{"compound": "K2Lu5Au3O10", "space_group": "R-3m", "method": "r²SCAN+rVV10", "crystal density [g/cc]": 9.28, "formation energy with respect to competing phases [meV atom⁻¹]": 69, "cohesive energy per atom [eV atom⁻¹]": 5.93}
{"compound": "Li2MgSiSe4", "space_group": "I-4", "method": "HSE", "computed minimum direct energy gap [eV]": 3.90, "crystal density [g/cc]": 3.32}
{"compound": "LaBiS3", "space_group": "Pnma", "method": "HSE06+D3", "atomic volume [Å³/atom]": 24.1}
{"compound": "Mn2F5", "space_group": "C2/m", "method": "r²SCAN+U", "max. atomic moment [μB]": 4.09, "net magnetization [T]": 0.00, "energy by which FM order is favored over the best competing order [meV per magnetic atom]": -8.4}
{"compound": "Ruddlesden-Popper Ba2ZrO4", "space_group": "I4/mmm", "method": "r²SCAN", "E_form [eV atom⁻¹]": -3.38}
{"compound": "VO2", "space_group": "P-31m", "method": "r²SCAN", "max. atomic moment [μB]": 1.03, "net magnetization [T]": 0.41, "magnitude of the spin polarisation of the Fermi-level density of states [%]": 100, "energy by which FM order is favored over the best competing order [meV per magnetic atom]": 61}
{"compound": "BiCdO2I", "space_group": "Cmcm", "method": "G0W0 with spin-orbit coupling", "computed band gap E_g [eV]": 2.68, "observed": "BiCdO2I (alloy, I4/mmm): band gap = 2.52 eV (nanostructure, optical absorption edge)"}
{"compound": "CsRbO", "space_group": "F-43m", "method": "AFQMC on cohesion (with the RPA's size correction)", "cohesive energy from auxiliary-field quantum Monte Carlo [eV atom⁻¹]": 2.51, "proportion of the cohesion energy arising from correlation effects [%]": 68}